AlAuB₄ (P6/mmm, #191), P = 3 GPa by CHGNet 0.3.0 (machine-learned potential) => volume 9.7 Å³/atom
La₅As₄Sb (R3̄m, #166) by r2SCAN meta-GGA => volume 30.8 Å³/atom
CS₂ (Cmce, #64) by rVV10 => volume 24.6 Å³/atom
C6H16O14 (P-1), at 2 GPa by rVV10 => volume 7.0 Å³/atom; vs experiment: C6H16O14 (P-1) at ambient pressure: volume = 7.50 Å³/atom (295 K, diffraction)